First-principles data

| compound | space group | method | remark | theoretical band gap [eV] | measured |
|---|---|---|---|---|---|
| SrTiO3 | Imma | HSE06 | - | 3.38 | SrTiO3 (Pm-3m): band gap = 3.2 eV (powder, photoelectrochemical photocurrent spectrum) |
| RbLiNd2Se4 | Cmcm | HSE06 | 4f levels left out | 2.17 | - |
| C24H22CuN4O4 | P-1 | HSE06 | - | 3.12 | - |
| Li3TaSeS3 | R3m | r2SCAN+rVV10 | - | 3.33 | - |
| C18H14N4O6Zn | P-1 | HSE06 | - | 2.14 | - |
| Cu2NiIrO6 | R3 | HSE06 | - | 0.71 | - |
| RbTl2F8 | C2/m | HSE06 | - | 3.03 | - |
| SrCdCoF6 | P-31c | HSE06 | - | 4.32 | - |